DFT results

At the DFT (r2SCAN) level, GaSc$_2$ZnCuO$_6$ (C2/m, No. 12) shows a bulk modulus B$_0$ of 167 GPa.
At the learned potential, on a structure that it relaxed and DFT didn't level, a (0001)-oriented surface of triiron silicide (P6$_3$/mmc, No. 194) (slab: large) shows a COOH adsorption energy from a machine learning potential (structure relaxed with that potential, not DFT) of -0.67 eV, a HCOO adsorption energy from a machine learning potential (structure relaxed with that potential, not DFT) of -1.34 eV and a MLIP adsorption energy difference (COOH minus HCOO) on an MLIP-relaxed structure without DFT relaxation of 0.67 eV.
At the DFT (r2SCAN) level, a (100)-oriented surface of SnAg$_3$Ge$_4$P$_6$ (I$\bar{4}$2m, No. 121) (remark: may be polar) shows an E$_{surf}$ of 0.86 J m⁻².
At the DFT (PBEsol) level, the (11-20) surface of ScCuSb (P63mc) shows a work function of 4.10 eV.
According to r²SCAN+rVV10, VS (P1) has a total magnetic moment per atom of 0.00 Bohr magnetons per atom.
According to DFT (r2SCAN), TlPdAc (P$\bar{6}$2m, No. 189) has a calculated density of 11.21 g/cm3, an energy relative to competing phases of -30 meV/atom, a cohesive energy E$_c$ of 3.95 eV per atom and a density of states at the Fermi energy of 0.79 per eV per atom.
At the r²SCAN+rVV10 level, Bi$_5$La$_3$O$_8$I$_4$Cl$_4$ (Pmm2, No. 25) shows a V/N of 22.0 Å3/atom.
According to DFT (r2SCAN), LiCsB$_2$C$_{14}$ (P2/m, No. 10) has a formation enthalpy of -0.13 eV per atom.
At the DFT (r2SCAN) level, AlIrOsZr (F$\bar{4}$3m, No. 216) shows a calculated density of 13.29 g/cm3, an energy relative to competing phases of 17 meV/atom and a cohesive energy E$_c$ of 6.95 eV per atom.
According to r²SCAN+U, the (011) surface of HfTiO4 (P2/c) has an E$_{surf}$ of 1.46 J m⁻².
According to DFT (r2SCAN), a (112)-oriented surface of Zr$_5$Ca$_2$N$_8$ (C2/m, No. 12) has an E$_{surf}$ of 1.16 J m⁻².
At the RPBE level, the (001) surface of Ta2SiB2 (Pmmn) (slab: large) shows a CO adsorption energy using the revised PBE functional of Hammer, Hansen and Nørskov of -0.44 eV.
At the DFT (r2SCAN) level, TiZr$_2$Hf$_2$RbN$_6$ (P$\bar{3}$m1, No. 164) shows a modulus of elasticity in shear of 110 GPa and a modulus of elasticity of 275 GPa.
According to DFT (r2SCAN), Sc3As (Pnma) has a bulk modulus B$_0$ of 74 GPa.
At the DFT (r2SCAN) level, LaCaSb$_2$ (R$\bar{3}$m, No. 166) shows a formation enthalpy of -1.18 eV per atom.
According to r²SCAN+rVV10, Au5RuSb5BrF36 (P-1) (remark: the magnetic order is undecided) has a total magnetic moment per atom of 0.06 Bohr magnetons per atom.
Experiment gives Mo2ULi2O10 (P-1) a volume of 15.17 Å³/atom (diffraction). According to DFT (r2SCAN), Mo$_2$ULi$_2$O$_{10}$ (P$\bar{1}$, No. 2) has a V/N of 15.2 Å3/atom.
At the DFT (r2SCAN) level, Mg2NiPt (Fm-3m) shows a modulus of elasticity in shear of 45 GPa and a modulus of elasticity of 120 GPa.
According to r²SCAN+U, at the excited state's structure, KGdC$_2$O$_6$ (C2/c, No. 15) has a Ce³⁺ 5d-to-CB energy separation ΔE of 0.44 eV.
At the DFT (r2SCAN) level, ZnPt$_2$ (Pnma, No. 62) shows a calculated density of 17.25 g/cm3, an energy relative to competing phases of 5 meV/atom, a cohesive energy E$_c$ of 4.73 eV per atom and a density of states at the Fermi energy of 0.48 per eV per atom.
At the DFT (PBEsol) level, Sn$_2$Zr$_6$C (Fm$\bar{3}$m, No. 225) shows a bulk modulus B$_0$ of 126 GPa.
According to DFT (PBEsol), La4YON4 (C2/m) has a total magnetic moment per atom of 0.00 Bohr magnetons per atom.
At the DFT (r2SCAN) level, Nb2MoSb (P42/mmc) shows a V/N of 17.7 Å3/atom.
According to DFT (r2SCAN), LaBeB5 (P4mm) has a calculated density of 4.34 g/cm3, an energy relative to competing phases of 120 meV/atom, a cohesive energy E$_c$ of 5.96 eV per atom and a density of states at the Fermi energy of 0.15 per eV per atom.
At the DFT (r2SCAN) level, ThCe$_3$O$_8$ (Pm$\bar{3}$m, No. 221) shows a calculated band gap of 1.98 eV.
According to DFT (r2SCAN), NbVO5 (P4/nmm) has a calculated density of 3.98 g/cm3 and a cohesive energy E$_c$ of 6.30 eV per atom.
At the DFT (r2SCAN) level, CuTcO4 (I-4) shows a formation enthalpy of -1.25 eV per atom.
At the r²SCAN+rVV10, against HSE06's band edges level, H in an interstitial position in 2H-molybdenum ditelluride shows a donor ionisation energy (E$_C$ − E$_D$) of 0.16 eV, a depth of the defect's deepest level from the nearer band edge of 0.16 eV and an E$_f$(H_i⁺, E$_F$ = E$_{VBM}$) of 0.47 eV.
When Ni2Y (Fd-3m) is measured, the volume is 15.04 Å³/atom (diffraction). According to DFT (LDA), Ni$_2$Y (P6/mmm, No. 191) has a V/N of 16.0 Å3/atom.
Experimentally, Sc2S3 (Fddd) has a cohesive energy of 5.71 eV per atom (heats of formation). Experimentally, Sc2S3 (orthorhombic, Fddd) has a density of 2.96 g/cm³ (powder, x-ray diffraction). According to DFT (r2SCAN), Sc2S3 (Pnma) has a calculated density of 3.36 g/cm3, an energy relative to competing phases of 114 meV/atom and a cohesive energy E$_c$ of 5.47 eV per atom.
At the r²SCAN+rVV10 level, a (11$\bar{2}$0)-oriented surface of sodium arsenide (P6$_3$cm, No. 185) shows an E$_{surf}$ of 0.41 J m⁻².
At the DFT (r2SCAN) level, RhAc (Pnma, No. 62) shows a calculated density of 10.54 g/cm3, an energy relative to competing phases of 73 meV/atom, a cohesive energy E$_c$ of 5.15 eV per atom and a density of states at the Fermi energy of 0.34 per eV per atom.